Calculated properties

Formula, Space group, lab value, Theory, Cell volume per atom [Å3/atom]
MgTaO2N, P-1, -, hybrid DFT (HSE06), 11.3
ScIr3B2, P6/mmm, -, DFT (r2SCAN), 12.8
KCa2Tl, Fm-3m, -, DFT (r2SCAN), 32.9
Fe2NiGa, P42/mmc, Fe2NiGa (Fm-3m): volume 12.07 Å³/atom (diffraction), DFT (PBE), 12.1
Co2FeSe4, C2/m, -, DFT (r2SCAN), 17.4
Rb4Mn3Br12, R-3m, -, r2SCAN+U+rVV10, 30.6
Ir3SbS4, Cc, -, r2SCAN+rVV10, 16.9
ZnMnS2, P3m1, -, DFT (r2SCAN), 20.5
NiVF4, I-4m2, -, r2SCAN+U, 12.9
KZn2Si2, I4/mmm, -, DFT (PBE), 19.8
MgAgSb, Cmcm, MgAgSb (I-4c2): volume 22.27 Å³/atom (diffraction), DFT (r2SCAN), 22.9
Ca(SeH)Br, P63mc, -, r2SCAN+rVV10, 26.3